Computed values

Ge3Si3P8 [C2] by PET-MAD-S 1.6 (machine-learned potential) → shear modulus (Hill average) 36.64 GPa, Young's modulus (Hill average) 92.55 GPa, Poisson's ratio (Hill average) 0.263, longitudinal speed of sound in a polycrystal 5.835 km/s, transverse speed of sound in a polycrystal 3.309 km/s, elastic Debye temperature 407.0 K
Ca2TiSiO6 [P4/mmm] by rigid-ion Morse (force field) → shear modulus (Hill average) 111.5 GPa, Young's modulus (Hill average) 281.9 GPa, elastic constant C11 289.7 GPa, elastic constant C12 145.2 GPa, elastic constant C13 154.1 GPa, elastic constant C33 304.8 GPa [experiment: Ca2TiSiO6 (Fm-3m): shear modulus = 109 GPa (ultrasonic interferometry)]
LaPd2Si [R-3m] by PET-OMat-S (machine-learned potential) → shear modulus (Hill average) 20.08 GPa, Young's modulus (Hill average) 56.20 GPa, elastic constant C11 145.4 GPa, elastic constant C12 86.31 GPa, elastic constant C13 69.93 GPa, elastic constant C33 111.5 GPa
rutile-type MnF2 by r2SCAN → shear modulus (Hill average) 29.06 GPa, Young's modulus (Hill average) 79.55 GPa, largest spin moment on one atom 4.603 μB, Poisson's ratio (Hill average) 0.369, longitudinal speed of sound in a polycrystal 5.938 km/s [experiment: shear modulus = 30.84 GPa (rutile, 298 K, Hill average from single-crystal elastic constants, resonance), ordered moment = 4.98 μB (rutile, for Mn, extrapolated to 0 K), Poisson's ratio = 0.341 (rutile, 300 K, Hill average of single-crystal constants, pulse ultrasonic), longitudinal speed of sound = 5.779 km/s (rutile, 300 K, Hill average of single-crystal constants, pulse ultrasonic)]
Re2Cr [P-3m1] by MACE-MPA-0 (machine-learned potential) → shear modulus (Hill average) 63.80 GPa, Young's modulus (Hill average) 175.5 GPa, elastic constant C11 350.1 GPa, elastic constant C12 196.7 GPa, elastic constant C13 162.4 GPa, elastic constant C33 370.1 GPa
SrCaCd4P4 [C2/m] by PET-OMAD-S (machine-learned potential) → shear modulus (Hill average) 34.41 GPa, Young's modulus (Hill average) 85.64 GPa, Poisson's ratio (Hill average) 0.244, longitudinal speed of sound in a polycrystal 4.425 km/s, transverse speed of sound in a polycrystal 2.574 km/s, elastic Debye temperature 301.5 K
Pb2MgS3 [P-3m1] by PET-MAD-S 1.6 (machine-learned potential) → shear modulus (Hill average) 32.08 GPa, Young's modulus (Hill average) 82.05 GPa, elastic constant C11 92.71 GPa, elastic constant C12 39.70 GPa, elastic constant C13 46.48 GPa, elastic constant C33 109.0 GPa
In2Ga2AsSb3 [Cm] by PET-OMat-S+D3(BJ) (machine-learned potential) → shear modulus (Hill average) 24.03 GPa, Young's modulus (Hill average) 61.85 GPa, Poisson's ratio (Hill average) 0.287, Vickers hardness (empirical estimate) 3.629 GPa, longitudinal speed of sound in a polycrystal 3.801 km/s, transverse speed of sound in a polycrystal 2.078 km/s
rock-salt LaP by PET-OMAD-S (machine-learned potential) → shear modulus (Hill average) 20.14 GPa, Young's modulus (Hill average) 54.97 GPa, elastic constant C11 151.6 GPa, elastic constant C12 25.65 GPa, elastic constant C44 7.02 GPa, Poisson's ratio (Hill average) 0.364
TiRu3O8 [P2/m] by SevenNet-l3i5 (machine-learned potential) → shear modulus (Hill average) 73.52 GPa, Young's modulus (Hill average) 199.7 GPa
CoAl3 [R-3m] by EAM (force field) (remark: doubtful: it relaxed to a cell whose proportions differ from the given one's by over 8%) → shear modulus (Hill average) 38.98 GPa, Young's modulus (Hill average) 101.6 GPa, elastic constant C11 155.1 GPa, elastic constant C12 67.41 GPa, elastic constant C13 53.94 GPa, elastic constant C33 120.8 GPa
K2PdF4 [I4/mmm] by MACE-MPA-0 (machine-learned potential) → shear modulus (Hill average) 15.53 GPa, Young's modulus (Hill average) 41.26 GPa, elastic constant C11 69.76 GPa, elastic constant C12 22.61 GPa, elastic constant C13 26.35 GPa, elastic constant C33 69.94 GPa